Calculated properties

With M06-SX, we obtain for tetragonal La₂MoO₆ in #142 a calculated largest energy gap near the Fermi level of 4.265 eV and a calculated energy separation between the highest filled and lowest empty states of 4.265 eV. When it is measured, the optical gap is 3.65 eV (at an unstated temperature, by reflection spectroscopy, on a powder). Calculations on cubic CaB₁₂Sn in #225 with r²SCAN+rVV10 yield a calculated largest energy gap near the Fermi level of 0.445 eV and a calculated energy separation between the highest filled and lowest empty states of 0.445 eV. Calculations on a neutral F interstitial in SrCoAsO6 in P312 (27-atom cell) with r2SCAN meta-GGA (remark: doubtful) yield a calculated largest energy gap near the Fermi level of 0.416 eV. With DD-r²SCANH, we obtain for cubic KF in #221 a calculated largest energy gap near the Fermi level of 12.03 eV and a calculated energy separation between the highest filled and lowest empty states of 12.03 eV. Measurements on KF (phase not stated) find a band gap of 10.8 eV (single crystal, direct). With r2SCAN meta-GGA, we obtain for a Eu_Al center (site 2 of 3) in rhombohedral ordered Ga₀.₆₂₅Al₀.₃₇₅N in #160 (with 11.1% europium) a calculated largest energy gap near the Fermi level of 1.811 eV and a calculated energy separation between the highest filled and lowest empty states of 0.425 eV. With HSE06 hybrid DFT, we obtain for a Vac_K⁰ center (site 1 of 2) in monoclinic K₂SrThS₄ in #10 (48-atom host supercell) a calculated largest energy gap near the Fermi level of 3.182 eV, a total spin moment m_s of the cell of 1 μ_B and a maximum spin magnetic moment on a single atom of 0.083 μ_B. With CAM-B3LYP, we obtain for triclinic Al₂B₄N₅P in #1 a calculated largest energy gap near the Fermi level of 5.737 eV and a calculated energy separation between the highest filled and lowest empty states of 5.737 eV. Calculations on a neutral Ga vacancy (next to 4 As) in Ga2Al3PAs4 in Imm2 (30-atom cell) with DFT (PBEsol) yield a calculated largest energy gap near the Fermi level of 1.084 eV and a calculated energy separation between the highest filled and lowest empty states of 0.000 eV.